DFT results

| Formula | Space group | Case | Method | Remark | Theoretical band gap [eV] | expt. |
|---|---|---|---|---|---|---|
| Cd2ZnSSe2(100) | I-4m2, tetragonal | slab thickness = 4.2 Å | r2SCAN+D3(BJ) | - | 2.35 | - |
| alpha-PbO2-type SnO2 | Pbcn | (001) surface, 13.1 Å film | DFT (PBEsol) | - | 0.57 | SnO2 (Pbcn): band gap = 3.74 eV (film, optical transmission) |
| α-cristobalite GeO2 | P41212 | - | revPBE | - | 3.33 | GeO2 (rutile, P42/mnm): band gap = 4.68 eV (10 K, optical absorption) |
| alpha-hafnium | - | - | rev-vdW-DF2 | - | 0.00 | band gap = 0 eV (a metal, no gap) |
| AgBiAsCl | R3m, rhombohedral | - | r2SCAN+D3(BJ) | - | 0.73 | - |
| LuTlPI | R3m | - | r2SCAN+rVV10 | - | 1.89 | - |
| ordered InP0.5As0.5 | P-4m2, tetragonal | - | hybrid DFT (HSE06) | - | 0.63 | - |
| wurtzite AlN | P63mc | - | PBEsol+D3(BJ) | - | 4.28 | band gap = 6.2 eV (wurtzite, 300 K, direct) |
| In5GaSe6 | - | atomically thin sheet | DFT (r2SCAN) | - | 1.82 | - |
| ordered AlSe0.5S0.5 | P63mc, hexagonal | atomically thin sheet, N = 2 layers | PBEsol+D3(BJ) | - | 1.55 | - |
| scotlandite (lead sulfite) | - | (010) facet, slab thickness = 8.0 Å | DFT (PBEsol) | - | 2.52 | - |
| AlPS4 (aluminum thiophosphate) | I-4, tetragonal | - | HSEsol | - | 3.22 | - |
| matlockite PbFCl(100) | - | slab thickness = 6.0 Å | HSE06@PBE | - | 4.21 | bulk PbFCl (P4/nmm): band gap = 5.2 eV (single crystal, reflection spectroscopy) |
| ScAu3(0001) | P63/mmc, hexagonal | slab thickness = 7.2 Å | DFT (r2SCAN) | - | 0.00 | - |
| ordered Mg0.75Cd0.25O | P3m1, trigonal | - | hybrid DFT (HSE06) | - | 2.65 | - |
| FeNiHf2O6 | R3, rhombohedral | - | DFT (PBE) | doubtful: so small a gap may close between the k-points | 0.04 | - |
| ordered AlAs0.75Sb0.25(010) | Cm, monoclinic | slab thickness = 10.4 Å | HSE06@PBE | - | 1.31 | - |
| ScZn2Te3H(11-20) | P-6m2, hexagonal | slab thickness = 3.9 Å | AM05 | - | 0.81 | - |
| Ta2S5 | C2/m, monoclinic | - | DFT-LDA | - | 0.00 | - |
| SnSb2S2Te2 | R3m, rhombohedral | - | DFT-LDA | - | 0.00 | - |
| CdMnCl4 | C2/m | sheet, 1 layer | hybrid DFT (HSE06) | - | 4.59 | - |
| W3VS8 | Pmm2 | - | GFN1-xTB (tight binding) | doubtful: it relaxed to a cell whose proportions differ from the given one's by over 8% | 0.00 | - |
| Ruddlesden–Popper LiLaTiO4(100) | - | slab thickness = 7.5 Å | PBEsol+U | - | 3.33 | - |
| thortveitite-type magnesium pyroarsenate | - | - | DFT (r2SCAN) | - | 3.64 | - |